## Sc6In2O in Fm-3m
MACE-MPA-0 (machine-learned potential) results
formation enthalpy: -0.96 eV/atom

## Sr4Te3 in C2/m
vdW-DF-cx results
computed band gap: 0.00 eV

## CuBS2 in I-42d, Re substituting for Cu, 1 in 8
PET-OMat-S (machine-learned potential) results
substitutional energy: 4.04 eV

## La2ZnIrO6 in P21/c, (010) surface, 5.7 Å film
DFT (r2SCAN) results
E_surf: 1.37 J/m2

## In2PSb (110) in Amm2, 6.4 Å thick layer
hybrid DFT (HSE06) results
computed band gap: 0.00 eV

## TaRuRh2 in Cmcm
hybrid DFT (HSE06) results
atomic volume: 14.3 A^3/atom

## MgZn5O6 in P-4m2, neutral Mg vacancy, 48-atom cell
r2SCANh results
computed largest spacing between adjacent energy levels near the Fermi level: 1.215 eV
computed HOMO-LUMO energy gap ΔEHL: 0.607 eV
total magnetic moment per cell: 2 μB
largest local spin magnetic moment μ_spin: 0.442 μB

## Ca2Pt3PdSi4 in C222
DFT (PBEsol) results
electronic density of states near the Fermi level (within about 0.4 eV): 0.449 states/eV per atom

## Pd2InAl (110) in P4/mmm, 4.3 Å thick layer
PET-OMat-S (machine-learned potential) results
E_surf: 0.98 J/m2

## NiAgCu2 (100) in I4/mmm, 7.5 Å thick layer
DFT (r2SCAN) results
work function φ: 4.53 eV

## MoO3-II, Bi_Mo center, dopant: Bi, 25%
PBEsol+SOC results
total magnetic moment per cell: 1 μB
largest magnitude of the atomic orbital moment μL: 0.007 μB

## AgMnSe2 in P-3m1
hybrid DFT (HSE06) results
remark: doubtful: it includes the strain energy of another functional's geometry
formation enthalpy: -0.49 eV/atom

## Be17Hf2 in R-3m, Ti_Hf center, 1 of 4 replaced
rVV10 results
electronic density of states near the Fermi level (within about 0.4 eV): 0.168 states/eV per atom

## Mo2SSe2Te in Pmn2_1, V_Mo[0] center (next to 3 S and 3 Se), 24-atom supercell, referenced to the pure elements
optB88-vdW results
remark: doubtful: it includes the strain energy of another functional's geometry
energy of formation: 4.97 eV

## Cd5RuTe6 in P1, close pair
AM05 results
remark: doubtful: it includes the strain energy of another functional's geometry
pair binding energy (negative = bound): -2.046 eV

## CoFCl in P2_1/m
DFT (r2SCAN) results
magnetic moment: 1.00 Bohr magnetons per atom

## MgCd4O5 in I-4, N_O center (next to 4 Cd), 1 of 20 replaced
vdW-DF2 results
total magnetic moment per cell: 1.074 μB
largest local spin magnetic moment μ_spin: 0.445 μB

## Cu3P2O8 in R3
DFT (PBEsol) results
remark: not the ground state
largest local spin magnetic moment μ_spin: 0.622 μB
measured: Cu3P2O8 (P-1): ordered moment 0.68 μB (for Cu)

## Na2AgCl3 (110) in I4/mmm, 11.1 Å thick layer
hybrid DFT (HSE06) results
computed Eg (direct): 4.301 eV

## La2FeAlO6 in R-3, La_Fe[0] center, 40 atoms per supercell
DFT (r2SCAN) results
remark: not the ground state
average nearest-neighbor outward relaxation at the defect site: 0.227 angstrom
maximum host-atom displacement: 0.321 angstrom

## Cu8Si in I4/mmm
hybrid DFT (HSE06) results
remark: doubtful: it includes the strain energy of another functional's geometry
formation enthalpy: -0.02 eV/atom

## Ca2Ag (100) in I4/mmm, 9.2 Å thick layer
hybrid DFT (HSE06) results
remark: doubtful: it includes the strain energy of another functional's geometry
E_surf: 0.67 J/m2

## NbZnGa (100) in P4/nmm, 9.2 Å thick layer
rMS-RPBEl results
work function φ: 4.20 eV

## Y2Sb, (001) film, about 8 Å thick, with Lu for the outermost Y
HSE12s results
work function φ: 2.63 eV